Task: estimate the LDA result for GaAlP₂ (P4̄m2) (-2.4% biaxial strain in the (100) plane).
Answer: hole conductivity effective mass (directional harmonic mean) 0.279 mₑ

Task: estimate the PBEsol result for Mg2AsCl (P3m1) (-2.4% biaxial strain in the (0001) plane) (remark: without LO-TO splitting).
Answer: highest-frequency Γ mode without LO–TO splitting 339 cm-1

Task: estimate the PBEsol result for ZrN (P63/mmc) (-4.5% biaxial strain in the (0001) plane).
Answer: lowest optical-branch frequency at the BZ center (negative for an imaginary mode) 197.3 cm-1

Q: What does rSCAN give for A15 Ta₃Ge?
A: The mean density of states in a window of roughly ±0.2 eV centred on E_F is 1.010 states/eV per atom.

Q: What does r2SCAN give for TiTaSiGe (Pmmm) (-2% biaxial strain in the (001) plane)?
A: The volume is 15.4 Å^3/atom.

Q: What does MACE-MPA-0 (machine-learned potential) give for Ga3ScO6 (R3)?
A: The formation enthalpy is -2.38 eV per atom.

Task: estimate the PBE result for TiYSc₂O₆ (R32).
Answer: highest spin moment of any atom 0.788 μB

Task: estimate the PBE result for Co2Si-type dinickel germanide (-1% biaxial strain in the (100) plane).
Answer: maximum distance from Ni to its first-shell neighbors 2.894 Å and out-of-plane strain ε_⊥ for the (100) orientation 1.688 %

Task: estimate the PET-OMat-S (machine-learned potential) result for HfZr₅N₆ (P6̄m2) (-1.2% biaxial strain in the (11-20) plane).
Answer: strain energy 5.847 meV per atom and average in-plane normal stress (+ tensile, − compressive) -6.348 GPa

Task: estimate the SCAN result for AgSbSeTe (P3m1) (-2% biaxial strain in the (0001) plane) (remark: doubtful).
Answer: theoretical minimum direct energy gap 0.589 eV

Task: estimate the PBE result for white tin (elemental tin) (-2.4% uniaxial strain along [110], other dimensions held).
Answer: average nearest-neighbour interatomic distance 3.040 Å, smallest first-neighbour distance of tin 3.040 Å and maximum distance from Sn to its first-shell neighbors 3.228 Å

Q: What does PBEsol give for CdHgSSe (R3m)?
A: The volume is 26.9 Å^3/atom.

Q: What does RPBE give for MgZn2O3 (Cmc21) (+4.5% shear strain between [010] and [100])?
A: The electron effective mass m* is 0.25 mₑ.

Task: estimate the HSE06@PBE result for SnSiO₄ (Ima2).
Answer: theoretical E_g 4.36 eV

Task: estimate the GLLB-SC result for W4Se7Te (Cm) (+1.6% uniaxial strain along [010]).
Answer: theoretical E_g 1.27 eV

Task: estimate the LDA result for Ni₂CoIn₃ (Cmmm).
Answer: formation enthalpy -0.17 eV per atom

Q: What does PET-OMat-S (machine-learned potential) give for GaB2N2As (P3m1) (at 2.5 GPa)?
A: The volume is 10.5 Å^3/atom.

Q: What does LDA give for ZrV₂W₃ (Cmmm)?
A: The volume is 15.2 Å^3/atom.

Q: What does LAK give for Ga₄AlP₅ (R3m) (+2.25% shear strain between [11-20] and [1-100])?
A: The hole conductivity effective mass (directional harmonic mean) is 0.297 mₑ.

Task: estimate the r2SCAN result for TaNbO₄ (Cmmm) (at 10 GPa).
Answer: mean density of states in a window of roughly ±0.2 eV centred on E_F 0.427 states/eV per atom

Task: estimate the PBE+D3(BJ) result for trigonal Te (P3121) (at 1.5 GPa).
Answer: unit cell dimension a 4.222 Å, c lattice constant 5.952 Å, D_calc 6.917 g/cc and volume change -3.558 %
As measured, Te (A8, hexagonal, P3121) at ambient pressure has a = 4.457, c = 5.927 Å (298 K). As measured, Te (hexagonal (trigonal symmetry), P3121) at ambient pressure has a density of 6.24 g/cm³ (298 K).

Q: What does LDA give for cassiterite (stannic oxide)?
A: The formation enthalpy is -1.91 eV per atom.
As measured, it has a formation enthalpy of -138.8 kcal/mol (rutile).

Task: estimate the PBE result for La₂NP (R3̄m) (-4.5% biaxial strain in the (0001) plane, other dimensions held).
Answer: average electron speed at the Fermi level 3.516 10⁵ m/s, strain energy 66.50 meV per atom and average in-plane normal stress (+ tensile, − compressive) -11.11 GPa

Task: estimate the rev-vdW-DF2 result for SnPtS2Se2 (P3m1).
Answer: unit cell dimension a 3.710 Å, c lattice constant 11.35 Å, D_calc 6.574 g/cc and average nearest-neighbour interatomic distance 2.551 Å

Q: What does rigid-ion Morse (force field) give for TiSiO₄ (titanium orthosilicate) (F4̄3m)?
A: The isotropic aggregate V_P is 8.934 km s⁻¹, the v_t (polycrystal) is 4.216 km s⁻¹ and the Debye temperature (elastic) is 520.2 K.

Task: estimate the PBE result for wurtzite magnesium telluride (P6₃mc) (at 6 GPa).
Answer: theoretical E_g 3.00 eV
Experiment gives MgTe (β, wurtzite, P63mc) at ambient pressure a band gap of 3.49 eV (direct).

Q: What does PBEsol give for TaNbCSi (R3m)?
A: The formation enthalpy is -0.47 eV per atom.

Q: What does PBEsol give for InAlAs₂ (P6̄m2)?
A: The formation enthalpy is -0.02 eV per atom.

Q: What does PBEsol give for La2PbS4 (I-42d) (-0.8% biaxial strain in the (110) plane) (remark: doubtful)?
A: The hole conductivity effective mass (directional harmonic mean) is 0.834 mₑ.

Task: estimate the rVV10 result for WO3 (Pm-3m) (remark: without LO-TO splitting).
Answer: highest-frequency Γ mode without LO–TO splitting 574 cm-1

Q: What does WC give for L10 PtPd (remark: doubtful: it includes the strain energy of another functional's geometry)?
A: The total energy with respect to the R3̄m-ordered phase is 8.682 meV per atom.

Task: estimate the LAK result for L12 Ni₃Fe (Pm3̄m) (+1% biaxial strain in the (001) plane).
Answer: magnetization M 1.40 Bohr magnetons per atom
Measurements on unstrained Ni3Fe (Pm-3m) find a saturation moment per atom of 1.183 μB (magnetic induction).